Calculated properties

Crystal  Symmetry  Case  experimental value  Theory  Remark  Result
Zr$_{2}$TiN$_{3}$  P2$_{1}$/m  -  -  SevenNet-0 (machine-learned potential)  -  Voigt–Reuss–Hill shear modulus 109.2 GPa; VRH Young's modulus 288.6 GPa
Sn$_{2}$GeSi  P3m1  -  -  PBE  doubtful  Voigt–Reuss–Hill shear modulus 31.61 GPa; VRH Young's modulus 78.27 GPa; elastic stiffness constant C$_{11}$ 96.07 GPa; elastic stiffness constant C$_{12}$ 30.02 GPa; elastic stiffness constant C$_{13}$ 20.94 GPa; elastic stiffness constant C$_{33}$ 112.7 GPa
Al$_{3}$PAs$_{2}$  P3m1  -  -  GFN1-xTB (tight binding)  -  Voigt–Reuss–Hill shear modulus 31.05 GPa; VRH Young's modulus 80.88 GPa; elastic stiffness constant C$_{11}$ 117.8 GPa; elastic stiffness constant C$_{12}$ 47.85 GPa; elastic stiffness constant C$_{13}$ 39.33 GPa; elastic stiffness constant C$_{33}$ 125.9 GPa
HgZn$_{7}$S$_{6}$Se$_{2}$  Cm  -  -  SevenNet-l3i5+D3(BJ) (machine-learned potential)  -  Voigt–Reuss–Hill shear modulus 23.57 GPa; VRH Young's modulus 63.46 GPa
Fe3NiN  Pm-3m  -  -  MACE-MPA-0 (machine-learned potential)  -  Voigt–Reuss–Hill shear modulus 93.05 GPa; VRH Young's modulus 242.8 GPa; elastic stiffness constant C$_{11}$ 330.1 GPa; elastic stiffness constant C$_{12}$ 145.8 GPa; elastic stiffness constant C$_{44}$ 93.66 GPa; Poisson's ratio (Hill) 0.305
zinc-blende InP  F-43m  -  shear modulus 36.5 GPa (zincblende, isotropic polycrystal average), Young's modulus 89 GPa, C11 102 GPa (zincblende), C12 56.1 GPa, C44 46 GPa  PBE+D3(BJ)  -  Voigt–Reuss–Hill shear modulus 31.79 GPa; VRH Young's modulus 82.24 GPa; elastic stiffness constant C$_{11}$ 93.41 GPa; elastic stiffness constant C$_{12}$ 52.93 GPa; elastic stiffness constant C$_{44}$ 43.02 GPa
MgAlSe$_{2}$I  P2/m  -  -  PET-OMat-S+D3(BJ) (machine-learned potential)  -  Voigt–Reuss–Hill shear modulus 17.12 GPa; VRH Young's modulus 44.32 GPa; Poisson's ratio (Hill) 0.294; v$_{L}$ (polycrystal) 3.752 km/s; S-wave velocity of the polycrystalline material 2.025 km/s; Θ$_{D}$ (elastic) 225.0 K
NbP  Fm-3m  -  -  PET-OMAD-S (machine-learned potential)  -  Voigt–Reuss–Hill shear modulus 50.33 GPa; VRH Young's modulus 138.0 GPa; total-energy difference E − E_I41md 422.3 meV/atom; Poisson's ratio (Hill) 0.371; v$_{L}$ (polycrystal) 6.172 km/s; S-wave velocity of the polycrystalline material 2.791 km/s
Ru$_{4}$Pb$_{3}$Si  R3  -  -  PET-MAD-S 1.6 (machine-learned potential)  -  Voigt–Reuss–Hill shear modulus 41.88 GPa; VRH Young's modulus 111.9 GPa; elastic stiffness constant C$_{11}$ 179.0 GPa; elastic stiffness constant C$_{12}$ 99.19 GPa; elastic stiffness constant C$_{13}$ 60.27 GPa; elastic stiffness constant C$_{33}$ 225.1 GPa
wurtzite cadmium selenide  -  -  shear modulus 15.3 GPa, Young's modulus 42.17 GPa (polycrystal, 295 K, from pulse-echo speeds of sound), C11 70.46 GPa (hexagonal, single crystal, 298 K), C12 45.2 GPa (single crystal, 298 K), C13 39.3 GPa (hexagonal, single crystal, constant electric field), C33 83.6 GPa (hexagonal)  PET-OMAD-S+D3(BJ) (machine-learned potential)  -  Voigt–Reuss–Hill shear modulus 13.06 GPa; VRH Young's modulus 36.35 GPa; elastic stiffness constant C$_{11}$ 73.38 GPa; elastic stiffness constant C$_{12}$ 50.26 GPa; elastic stiffness constant C$_{13}$ 42.57 GPa; elastic stiffness constant C$_{33}$ 87.04 GPa
In2GaSb3  I-4m2  -  -  PBEsol  doubtful  Voigt–Reuss–Hill shear modulus 21.64 GPa; VRH Young's modulus 56.00 GPa; elastic stiffness constant C$_{11}$ 75.58 GPa; elastic stiffness constant C$_{12}$ 25.12 GPa; elastic stiffness constant C$_{13}$ 34.80 GPa; elastic stiffness constant C$_{33}$ 66.68 GPa
Al₄TeSeS₂  P3m1, no. 156  -  -  MACE-MPA-0+D3(BJ) (machine-learned potential)  -  Voigt–Reuss–Hill shear modulus 13.45 GPa; VRH Young's modulus 34.60 GPa; elastic stiffness constant C$_{11}$ 63.51 GPa; elastic stiffness constant C$_{12}$ 22.82 GPa; elastic stiffness constant C$_{13}$ 16.67 GPa; elastic stiffness constant C$_{33}$ 27.30 GPa
MgZnSe2  R-3m  -  -  LDA  doubtful: the cell is unstable against strain in DFT  Voigt–Reuss–Hill shear modulus 47.02 GPa; VRH Young's modulus 117.6 GPa; Poisson's ratio (Hill) 0.251; v$_{L}$ (polycrystal) 5.126 km/s; S-wave velocity of the polycrystalline material 2.957 km/s; Θ$_{D}$ (elastic) 365.5 K
Ca$_{3}$VO$_{4}$  Pm$\bar{3}$m  -  -  PBEsol  -  Voigt–Reuss–Hill shear modulus 88.51 GPa; VRH Young's modulus 216.6 GPa; maximum local spin moment 2.174 μB; Poisson's ratio (Hill) 0.224; v$_{L}$ (polycrystal) 7.942 km/s; S-wave velocity of the polycrystalline material 4.739 km/s
cubic strontium hafnate  -  -  SrHfO3 (orthorhombic perovskite, Pnma): shear modulus 87.9 GPa (ceramic, 298 K, 91% dense, ultrasonic pulse-echo), Young's modulus 220 GPa (ceramic, 298 K, 91% dense, ultrasonic pulse-echo)  PET-OMat-S (machine-learned potential)  -  Voigt–Reuss–Hill shear modulus 97.83 GPa; VRH Young's modulus 244.3 GPa; elastic stiffness constant C$_{11}$ 336.0 GPa; elastic stiffness constant C$_{12}$ 75.24 GPa; elastic stiffness constant C$_{44}$ 80.62 GPa; Poisson's ratio (Hill) 0.249
Mn$_{2}$SeTe  P3m1  -  -  PET-OMat-S (machine-learned potential)  not the ground state  Voigt–Reuss–Hill shear modulus 11.52 GPa; VRH Young's modulus 31.17 GPa; elastic stiffness constant C$_{11}$ 49.97 GPa; elastic stiffness constant C$_{12}$ 28.02 GPa; elastic stiffness constant C$_{13}$ 26.34 GPa; elastic stiffness constant C$_{33}$ 57.56 GPa
Zn$_{3}$SeTe$_{2}$  P3m1  -  -  Stillinger-Weber (force field)  -  Voigt–Reuss–Hill shear modulus 28.33 GPa; VRH Young's modulus 74.83 GPa; elastic stiffness constant C$_{11}$ 114.9 GPa; elastic stiffness constant C$_{12}$ 54.38 GPa; elastic stiffness constant C$_{13}$ 45.40 GPa; elastic stiffness constant C$_{33}$ 107.5 GPa
CoAgCu$_{3}$  I4mm  -  -  PET-OMat-S (machine-learned potential)  -  Voigt–Reuss–Hill shear modulus 44.66 GPa; VRH Young's modulus 120.7 GPa; elastic stiffness constant C$_{11}$ 212.4 GPa; elastic stiffness constant C$_{12}$ 81.91 GPa; elastic stiffness constant C$_{13}$ 118.9 GPa; elastic stiffness constant C$_{33}$ 152.9 GPa
SnSiC2  R3m  -  -  PET-OMAD-S (machine-learned potential)  -  Voigt–Reuss–Hill shear modulus 104.6 GPa; VRH Young's modulus 252.5 GPa; elastic stiffness constant C$_{11}$ 300.4 GPa; elastic stiffness constant C$_{12}$ 93.52 GPa; elastic stiffness constant C$_{13}$ 27.61 GPa; elastic stiffness constant C$_{33}$ 393.7 GPa
B1 aluminum nitride  -  -  AlN (P63mc): shear modulus 127 GPa (ceramic), Young's modulus 310 GPa (ceramic, 99.8% purity)  PBE  -  Voigt–Reuss–Hill shear modulus 220.3 GPa; VRH Young's modulus 509.5 GPa; elastic stiffness constant C$_{11}$ 419.3 GPa; elastic stiffness constant C$_{12}$ 160.9 GPa; elastic stiffness constant C$_{44}$ 315.0 GPa
SrAl$_{2}$ZrO$_{6}$  P4/mmm  -  -  SevenNet-l3i5 (machine-learned potential)  -  Voigt–Reuss–Hill shear modulus 112.5 GPa; VRH Young's modulus 281.5 GPa; elastic stiffness constant C$_{11}$ 300.4 GPa; elastic stiffness constant C$_{12}$ 142.1 GPa; elastic stiffness constant C$_{13}$ 114.0 GPa; elastic stiffness constant C$_{33}$ 353.3 GPa
2H-SiGe  -  -  -  PBEsol  -  Voigt–Reuss–Hill shear modulus 56.82 GPa; VRH Young's modulus 138.2 GPa; elastic stiffness constant C$_{11}$ 166.5 GPa; elastic stiffness constant C$_{12}$ 45.40 GPa; elastic stiffness constant C$_{13}$ 28.95 GPa
Ba3TaHf2O9  P4/mmm  -  -  MACE-MPA-0 (machine-learned potential)  -  Voigt–Reuss–Hill shear modulus 88.49 GPa; VRH Young's modulus 223.9 GPa; elastic stiffness constant C$_{11}$ 299.4 GPa; elastic stiffness constant C$_{12}$ 88.48 GPa; elastic stiffness constant C$_{13}$ 89.31 GPa; elastic stiffness constant C$_{33}$ 296.2 GPa
rocksalt lanthanum phosphide  Fm$\bar{3}$m  -  -  PBEsol  -  Voigt–Reuss–Hill shear modulus 46.58 GPa; VRH Young's modulus 116.5 GPa; elastic stiffness constant C$_{11}$ 181.3 GPa; elastic stiffness constant C$_{12}$ 26.41 GPa; elastic stiffness constant C$_{44}$ 32.71 GPa
Pb$_{2}$HfSnO$_{6}$  P4/mmm  -  -  MACE-MPA-0 (machine-learned potential)  -  Voigt–Reuss–Hill shear modulus 79.31 GPa; VRH Young's modulus 203.9 GPa; elastic stiffness constant C$_{11}$ 265.8 GPa; elastic stiffness constant C$_{12}$ 119.1 GPa; elastic stiffness constant C$_{13}$ 94.68 GPa; elastic stiffness constant C$_{33}$ 277.7 GPa
Ti$_{3}$Ir$_{3}$GeSi$_{2}$  P$\bar{6}$  -  -  SevenNet-0 (machine-learned potential)  -  Voigt–Reuss–Hill shear modulus 41.06 GPa; VRH Young's modulus 115.2 GPa; elastic stiffness constant C$_{11}$ 271.4 GPa; elastic stiffness constant C$_{12}$ 174.4 GPa; elastic stiffness constant C$_{13}$ 170.0 GPa; elastic stiffness constant C$_{33}$ 227.3 GPa
YInAlN$_{3}$  C2/m  -  -  PET-OMat-S+D3(BJ) (machine-learned potential)  -  Voigt–Reuss–Hill shear modulus 107.9 GPa; VRH Young's modulus 270.7 GPa; Poisson's ratio (Hill) 0.254; v$_{L}$ (polycrystal) 7.129 km/s; S-wave velocity of the polycrystalline material 4.093 km/s; Θ$_{D}$ (elastic) 595.9 K
CdO  Fm-3m  -  -  r2SCAN  -  Voigt–Reuss–Hill shear modulus 51.87 GPa; VRH Young's modulus 139.5 GPa; elastic stiffness constant C$_{11}$ 220.3 GPa; elastic stiffness constant C$_{12}$ 114.2 GPa; elastic stiffness constant C$_{44}$ 51.08 GPa; Poisson's ratio (Hill) 0.345
zinc-blende InSb  F-43m  -  shear modulus 22.1 GPa (isotropic average of measured elastic constants), Young's modulus 61.9 GPa (zincblende, isotropic polycrystal average), C11 67 GPa (single crystal, 298 K), C12 36.5 GPa (300 K), C44 30.2 GPa (cubic, single crystal, 298 K), Poisson's ratio 0.298 (isotropic average of measured elastic constants)  SevenNet-l3i5 (machine-learned potential)  -  Voigt–Reuss–Hill shear modulus 11.90 GPa; VRH Young's modulus 32.31 GPa; elastic stiffness constant C$_{11}$ 49.42 GPa; elastic stiffness constant C$_{12}$ 31.81 GPa; elastic stiffness constant C$_{44}$ 14.57 GPa; Poisson's ratio (Hill) 0.357
AlB$_{3}$N$_{2}$As$_{2}$  P3m1  -  -  GFN1-xTB (tight binding)  -  Voigt–Reuss–Hill shear modulus 81.63 GPa; VRH Young's modulus 210.8 GPa; elastic stiffness constant C$_{11}$ 269.1 GPa; elastic stiffness constant C$_{12}$ 156.7 GPa; elastic stiffness constant C$_{13}$ 65.65 GPa; elastic stiffness constant C$_{33}$ 399.4 GPa
neodymium hexaboride (NdB$_{6}$)  Pm$\bar{3}$m  -  C11 469 GPa (single crystal, 200 K, ultrasonic), C12 73 GPa (single crystal, 200 K, ultrasonic), C44 59 GPa (single crystal, 200 K, ultrasonic)  MACE-MPA-0 (machine-learned potential)  -  Voigt–Reuss–Hill shear modulus 90.65 GPa; VRH Young's modulus 236.2 GPa; elastic stiffness constant C$_{11}$ 404.2 GPa; elastic stiffness constant C$_{12}$ 97.88 GPa; elastic stiffness constant C$_{44}$ 62.90 GPa
GaAlNAs  Pmm2  at the lattice parameters of GaAlNP  -  PET-MAD-S 1.6 (machine-learned potential)  -  Voigt–Reuss–Hill shear modulus 60.69 GPa; VRH Young's modulus 159.8 GPa; Poisson's ratio (Hill) 0.316; v$_{L}$ (polycrystal) 6.649 km/s; S-wave velocity of the polycrystalline material 3.447 km/s; Θ$_{D}$ (elastic) 464.9 K